Calculated properties

Mg₂SSe (space group P4̄m2, No. 115), As atom occupying a Se lattice site (As_Se), 1 out of 8 / r2SCAN / net spin magnetisation per cell: 0.999 μB / largest on-site spin moment: 0.315 μB
Ga6P5As (space group Cm) / PBE / a-axis lattice constant: 13.16 angstrom / unit cell dimension b: 3.915 angstrom / c-axis length: 11.13 angstrom
FeB-type titanium monosilicide (space group Pnma, No. 62), As atom occupying a Si lattice site (As_Si), 1 out of 16 / PBE / a-axis lattice constant: 6.535 angstrom / unit cell dimension b: 3.660 angstrom / c-axis length: 5.012 angstrom / average bond length at the dopant site (9 nearest neighbors): 2.615 angstrom / ΔV/V (per-atom volumes): 0.421 %
α-GeTe (space group R3m), (11-20) surface, 6.3 Å film / MS2 / ionization energy: 5.1 eV
TiSnSSe₃ (space group Pm, No. 6) / PBE+D3(BJ) / average spacing between neighboring layers: 5.869 angstrom
β-zirconium nitride iodide, neutral vacancy on the Zr sublattice (V_Zr), 24 atoms/cell / r2SCAN+D3(BJ) / calculated largest Eg near the Fermi energy: 1.093 eV / calculated energy separation between the highest filled and lowest empty states: 0.000 eV
strontium hafnate (SrHfO₃) (space group P4/mbm, No. 127) / r2SCAN / formation energy from the elements: -3.6 eV/atom [experimental value: SrHfO3 (Pnma): formation enthalpy -1784 kJ/mol (298 K, Kubaschewski's thermochemical tables)]
indium (In) (space group I4̄3m, No. 217), Sn at a substitutional site (Sn_In) (site 1 of 4), 1 out of 29 / PBE / energy of substitution: 0.1 eV
Al6As5P (space group P31m), (10-10) surface, 6.0 Å film / HSE06 / calculated minimum vertical band gap: 2.024 eV
Hf₂W₂C₃ (space group R3̄m, No. 166), Cl atom occupying a C lattice site (Cl_C) (next to 3 Hf and 3 W), 1 out of 12 / PW91 (remark: doubtful: it includes the strain energy of another functional's geometry) / energy of substitution: 3.1 eV
VMoPt₄ (space group C2/m, No. 12), (100) face, 8.4-Å-thick slab / MACE-MPA-0 (machine-learned potential) / surface energy: 2.1 J/m2
willemite-II silicon nitride, Bi atom occupying a Si lattice site (Bi_Si), 1 out of 12 / PBEsol / a-axis lattice constant: 6.588 angstrom / average bond length at the dopant site (4 nearest neighbors): 2.165 angstrom / ΔV/V (per-atom volumes): 6.190 %